DFT results

SevenNet-l3i5+D3(BJ) (machine-learned potential) predicts that Sr2HfTiO6 [I4/m] has a formation energy of -3.35 eV/atom.
PBEsol gives Ba3HfTi2O9 [Cmm2] a calculated band gap of 2.14 eV.
HSE06 predicts that cubic strontium manganite (4.5 GPa) has a calculated band gap of 0.63 eV. In experiments on SrMnO3 (4H hexagonal perovskite, P63/mmc), the band gap is 2.5 eV (film, UV-Vis transmission).
r2SCAN predicts that Na4CoP2O8 [P-1] has a largest spin moment on one atom of 2.690 μB.
PBE predicts that D019 Fe3Sn [P6_3/mmc] (spins antiparallel between neighbouring (0001) planes) has a density of states within about 0.2 eV of the Fermi level of 0.938 states/eV per atom, a largest spin moment on one atom of 2.156 μB and an energy relative to the ferromagnetic start of 174.1 meV per Fe atom. In the lab, Fe3Sn (P63/mmc) shows an ordered moment of 2.2 μB (for Fe, saturation magnetisation).
PBE+D3(BJ) gives Ga3AlS6 [Cm] a calculated band gap of 1.06 eV.
SevenNet-0 (machine-learned potential) predicts that AlGaN2 [P3m1] ([1-100] axis strained uniaxially by -0.5%) has an energy relative to the unstrained cell of 0.230 meV/atom and a uniaxial stress, positive in tension of -1.315 GPa.
r2SCAN predicts that BaPbZr2O6 [Pmm2] (remark: doubtful) has a hole mass (harmonic mean over directions) of 1.738 m_e.
rev-vdW-DF2 gives Mn2P2S3Se3 [R3] (+2% biaxial strain in the (0001) plane) a largest spin moment on one atom of 4.175 μB, an energy relative to the unstrained cell of 6.123 meV/atom and a mean in-plane stress, positive in tension of 2.307 GPa. In the lab, unstrained MnPS1.5Se1.5 (alloy, layered rhombohedral, MnPSe3 type, R-3) shows an ordered moment of 4.37 μB (for Mn, 15 K, neutron magnetic PDF).
PBE+D3(BJ) predicts that Bi2PSe3 [P3m1] has a formation energy of -0.18 eV/atom.
PET-OMat-S (machine-learned potential) predicts that SrFePt [Imma] ([100] axis strained uniaxially by +2.4%) has a volume of 19.7 Å³/atom.
PBE+D3 predicts that SiO2 (silicon dioxide) [Ima2] has a mean electron effective mass of 0.60 m_e. When SiO2 (amorphous) is measured, the electron mass is 0.5 m_e (film, tunnelling effective mass, thermally grown thin oxide, Fowler-Nordheim tunnelling).
HSE06 gives a nanosheet of CdBr2 (cadmium(II) bromide) a calculated band gap of 4.64 eV.
MACE-MPA-0 (machine-learned potential) predicts that CaB6 (calcium hexaboride) [Pm-3m] (lattice parameters set to YB6 values) has a shear modulus (Hill average) of 58.59 GPa, a Young's modulus (Hill average) of 156.4 GPa, an elastic constant C11 of 355.0 GPa, an elastic constant C12 of 59.12 GPa and an elastic constant C44 of 27.88 GPa. When unstrained CaB6 (CaB6 type, Pm-3m) is measured, the Young's modulus is 452 GPa.
LDA predicts that Al2PAs [P3m1] has a bulk modulus of 82 GPa.
PBEsol predicts that Zn6S5Te [P3m1] (remark: doubtful: the gap is so narrow that the bands may be crossed or inverted) has a calculated band gap of 0.12 eV.